At the AMSET without the carriers' screening of phonons (r²SCAN's bands fitted to HSE06's, with spin-orbit coupling) level, Mg₂CdTe₃ in No. 9 shows a μh (AMSET, 600 K) of 11 cm² V⁻¹ s⁻¹, a peak thermoelectric power factor (PF) for holes calculated with AMSET at 600 K of 8.8 μW/(cm K²), a p-type Seebeck coefficient S (10¹⁹ cm⁻³, 600 K, AMSET) of 421 μV/K, a p-type zT_max at 600 K for an assumed κ_lat of 0.40, a hole mobility μh at 600 K along the second-highest-mobility axis (AMSET) of 11 cm² V⁻¹ s⁻¹ and an intrinsic hole–polar-phonon scattering rate at 600 K of 172.6 per ps.
According to DFT (r2SCAN), Cu₂Ge in No. 62 has a bulk modulus B of 107 GPa.
At the DFT (r2SCAN) level, L21 Cu₂TiAl shows a 300 K resistivity of 8-nm-wide square nanowires from r2SCAN, corrected for spin-orbit interaction where applicable of 25.0 uOhm cm, a Drude relaxation time at 300 K (r2SCAN, with any spin-orbit correction) of 13.4 fs, an electron-phonon resistivity at 77 K in the Ziman approximation of 2.42 uOhm cm, a plasma frequency ωp (r²SCAN, with any spin-orbit correction) of 4.85 eV, a phonon-limited TCR at 300 K (r2SCAN, including any SOC correction) of 0.366 % per K and a ρ_max/ρ_min over directions (r2SCAN, SOC-corrected where applicable) of 1.00.
At the Boltzmann equation in r²SCAN+U level, MnPa₄O₁₀ in No. 87 (remark: without scattering by electrons or spins; metallic, and in good metals electrons carry most of the heat; the lattice part leaves out scattering by electrons, so may be too high) shows a κ_lat anisotropy ratio (max/min) at 300 K from BTE calculations using r2SCAN with a Hubbard U correction of 1.12, a smallest principal value of the lattice thermal conductivity tensor at 300 K from the Boltzmann transport equation with r²SCAN+U of 4.88 W m-1 K-1 and a κl,avg at T = 300 K from r²SCAN+U of 5.08 W m-1 K-1.
Experiment gives Cu2SiSe3 (Cc) a density of 5.15 g/cm³ (β, monoclinic). According to r²SCAN+rVV10, Cu₂SiSe₃ in No. 9 has a calculated density of 5.32 g/cc, an energy relative to competing phases of 17 meV atom⁻¹ and an E_coh of 3.88 eV/atom.
At the phonons alone in r²SCAN, at 300 K level, PrNiIn₄ in No. 63 shows an electron MFP at 300 K (r²SCAN, incl. SOC correction if any) of 8.4 nm and a resistivity due to phonon scattering at 300 K, calculated with the r2SCAN functional and any correction for spin-orbit interaction of 25.48 uOhm cm.
At the r²SCAN with the coupling to phonons level, MgPd₂Sb in No. 225 shows a r2SCAN Sommerfeld coefficient of 5.08 mJ/(mol K²).
At the r²SCAN, with independent particles level, LiMgNiZnGa2 in P3m1 shows an imaginary refractive index k of the film at 248 nm of 2.60 and a n (film, λ = 248 nm) of 0.88.
At the DFT (r2SCAN) level, Ba3MgTa2O9 in P63/mmc (temperature: 300) shows a max. principal κL (300 K, BTE, r2SCAN) of 3.20 W m-1 K-1, a Tr(κL)/3 of the isotopically pure material at 300 K (BTE, r2SCAN functional) of 3.24 W m-1 K-1, a four-phonon scattering fraction for heat-carrying modes at 300 K from the Boltzmann transport equation with r2SCAN of 10.3 %, a κ-weighted median phonon MFP (r2SCAN, BTE, 300 K) of 21.3 nm, a lattice thermal conductivity along the a axis at 300 K from the Boltzmann transport equation with r2SCAN of 3.20 W m-1 K-1 and a κL along b at 300 K (r2SCAN, phonon BTE) of 3.20 W m-1 K-1.
Measurements on CaO (Fm-3m) find a highest zone-centre phonon of 295 cm⁻¹ (infrared dielectric response). At the hybrid DFT (HSE06) level, CaO in F-43m (remark: without LO-TO splitting) shows a maximum zone-center phonon frequency (no LO-TO splitting) of 378 cm^-1.
According to r²SCAN+rVV10, AcN in P63mc (temperature: 300, grain: 2) has a max. principal κL (300 K, BTE, r2SCAN) of 26.71 W m-1 K-1, a Tr(κL)/3 of the isotopically pure material at 300 K (BTE, r2SCAN functional) of 22.21 W m-1 K-1, a four-phonon scattering fraction for heat-carrying modes at 300 K from the Boltzmann transport equation with r2SCAN of 5.2 %, a κ-weighted median phonon MFP (r2SCAN, BTE, 300 K) of 49.6 nm, a lattice thermal conductivity along the a axis at 300 K from the Boltzmann transport equation with r2SCAN of 19.93 W m-1 K-1 and a κL along b at 300 K (r2SCAN, phonon BTE) of 19.93 W m-1 K-1.
At the PET-MAD scaled to r²SCAN, in a cluster expansion on structures that the potential relaxed and DFT didn't level, Pd₈CuSb₂ in No. 71 (pair: Cu Pd) shows an order–disorder Tc (MLIP cluster expansion, rescaled to DFT) of 1730 K, an antisite defect fraction xAS(1000 K) from a DFT-scaled MLFF cluster expansion of 12.1 % and a DFT-scaled ordering energy (ML potential cluster expansion) of 50 meV atom⁻¹.
According to r²SCAN, from the optical spectrum, CaGe in No. 63 has a Drude plasma energy ħω_p of 2.96 eV.
At the DFT (r2SCAN) level, SrCd₃O₄ in No. 44 shows an electronic dielectric permittivity εel (r2SCAN meta-GGA) of 4.77.
At the DFT (r2SCAN) level, the (201) Mg₂MnPd₆ surface in No. 136 shows a vacuum work function of 4.31 eV.
According to r²SCAN+rVV10, Pt₂SnBi₃ in No. 148 has a second-highest principal plasma energy divided by the highest of 0.87, a flat-surface solar absorptance of 34 %, a visible light transmittance of a film 200 nm thick of 0.00 %, a plasmonic quality factor −ε1/ε2 at 555 nm of 0.30, an optical reflectance for 555 nm light of 64 % and a ΔR between polarizations at 555 nm of 1 points.